r2SCAN gives Ca2 Eu1 Nb1 O6 (R3, #146) a computed bandgap of 0.80 eV. DD-r2SCANH with spin-orbit coupling predicts that Cs2 F6 Hg1 Zn1 (Fm-3m, #225) has a computed bandgap of 6.06 eV. HSE06 gives O6 Sr2 Te1 Zn1 (C2/m, #12) a computed bandgap of 3.60 eV. Measurements on O6 Sr2 Te1 Zn1 (C2/m) find a band gap of 4.14 eV (powder, 298 K, diffuse reflectance). r2SCAN+rVV10 gives Ca1 Ge3 O9 Ti1 (P-6c2, #188) a computed bandgap of 3.61 eV. HSE06 predicts that Co1 O6 Sr2 Ta1 (Fm-3m, #225) has a computed bandgap of 3.99 eV. r2SCAN0 predicts that Cd2ZrF8 (I-42m) has a computed bandgap of 8.16 eV. r2SCAN+U+rVV10 predicts that F6 Ge1 Mn1 (Fm-3m, #225) has a computed bandgap of 3.77 eV. r2SCAN+rVV10 gives Rh1 Si1 Sr1 (P4/nmm, #129) a computed bandgap of 0.00 eV. an optimally tuned hybrid gives NaBF4 (I-42m) a computed bandgap of 14.49 eV. r2SCAN predicts that Fe1 La1 Mn1 S4 (I222, #23) has a computed bandgap of 0.80 eV. an optimally tuned hybrid with spin-orbit coupling predicts that Sr2LuNbO6 (P21/c) has a computed bandgap of 5.48 eV. HSE06 gives Br1 F7 Si2 (P1, #1) a computed bandgap of 6.74 eV. r2SCAN gives Cu3 S3 Y1 (R-3, #148) a computed bandgap of 1.51 eV. As measured, Cu3 S3 Y1 (trigonal, P-3) has a band gap of 1.78 eV (conductivity). r2SCAN predicts that LiAgS (Fddd) has a computed bandgap of 1.71 eV. HSE06 predicts that Cr1 K1 Se2 (R-3m, #166) has a computed bandgap of 1.61 eV. HSE06 predicts that CaBiO2Cl (I4mm) has a computed bandgap of 3.37 eV. HSE06 predicts that As2 Cu2 K3 Li1 (C2/m, #12) has a computed bandgap of 1.83 eV. DD-r2SCANH with spin-orbit coupling gives Mg4 S5 Sr1 (R-3m, #166) a computed bandgap of 4.07 eV. DD-r2SCANH with spin-orbit coupling gives Br9 Cs3 Sc2 (P-3m1, #164) a computed bandgap of 5.32 eV. DD-r2SCANH predicts that Ca4 Cl2 N1 P1 (R-3m, #166) has a computed bandgap of 2.28 eV. HSE06 predicts that Be2 F5 Rb1 (P321, #150) has a computed bandgap of 9.19 eV. DD-r2SCANH with spin-orbit coupling predicts that Li1 Ni2 Sb2 Ta1 (I-42d, #122) has a computed bandgap of 0.73 eV. HSE06 predicts that mercury(II) iodide (Cmc21, #36) has a computed bandgap of 2.92 eV. As measured, it has a band gap of 2.39 eV (β). HSE06 predicts that Al2 Mg2 Sb1 Se5 (P-3m1, #164) has a computed bandgap of 1.03 eV.